Calculated properties

Within DFT-r2SCAN, 3R-AgInO2 is found to have a theoretical band gap of 0.73 eV. Experiment gives it a band gap of 2.05 eV (3-layer polytype, powder, diffuse reflectance).